Computed values

compound	space group	measured	functional	elastic stiffness c33 [GPa]	elastic stiffness c44 [GPa]	elastic stiffness c66 [GPa]
α-As2Te3	C2/m	-	optB88-vdW	41.6	35.5	11.0
thiospinel ZnCr₂S₄	-	-	rev-vdW-DF2	134	45.1	45.1
B2 CsBr	-	C44 = 7.6 GPa (300 K)	DFT (r2SCAN)	30.5	8.1	8.1
cubic perovskite KMnF3	Pm-3m	C44 = 25.6 GPa (perovskite, single crystal, 298 K, Brillouin light scattering)	revPBE+D3	97.6	23.6	23.6
rock salt SnTe	-	C44 = 9.7 GPa (rock salt, 293 K)	DFT-PBEsol	137	16.6	16.6
Mn₃Sn	P6₃/mmc	C33 = 165.3 GPa (hexagonal kagome, antiferromagnetic, single crystal, 300 K, resonant ultrasound spectroscopy), C44 = 52 GPa (hexagonal kagome, antiferromagnetic, single crystal, 300 K, resonant ultrasound spectroscopy), C66 = 50.8 GPa (hexagonal kagome, antiferromagnetic, single crystal, 300 K, resonant ultrasound spectroscopy)	AM05	318	35.4	89.3
Ca₂CuO₃	Immm	-	r2SCAN+rVV10	286	114	46.3
LiCrGe₂O₆	P2₁/c	-	vdW-DF-cx	171	56.4	63.5